Calculated properties

HSE06 gives Sb2O5 (space group P42/mnm) a volume of 13 Å³/atom. In experiments on Sb2O5 (C2/c), the volume is 11.37 Å³/atom (diffraction).
r2SCAN gives Al15 B1 Co15 Ru1 (space group No. 8) an energy of formation of -0.5 eV/atom.
r2SCAN predicts that N8 Rb1 Sc4 Zr3 (space group No. 166) has an energy of formation of -1.9 eV/atom.
r2SCAN gives Al2 Au3 Cu1 (space group No. 26) a volume of 16 Å³/atom.